Simulation summary

cubic boron arsenide | r²SCAN+D3 (remark: without LO-TO splitting) | ω_max(Γ): 707 cm^-1 [measured: highest zone-centre phonon = 698 cm⁻¹ (zinc blende, single crystal, 294 K, Raman spectroscopy)]
pyrochlore La2Hf2O7 (Fd-3m) | optB86b-vdW (remark: without LO-TO splitting) | ω_max(Γ): 751 cm^-1 [measured: highest zone-centre phonon = 755 cm⁻¹ (pyrochlore, powder, highest Raman-active mode, F2g, Raman spectroscopy)]
inverse spinel ferroferric oxide | BLYP (remark: without LO-TO splitting) | ω_max(Γ): 577 cm^-1 [measured: highest zone-centre phonon = 667 cm⁻¹ (magnetite (inverse spinel), micro-Raman)]
cesium hexaiodostannate (Cs2SnI6) (Fm-3m) | BLYP (remark: without LO-TO splitting) | ω_max(Γ): 133 cm^-1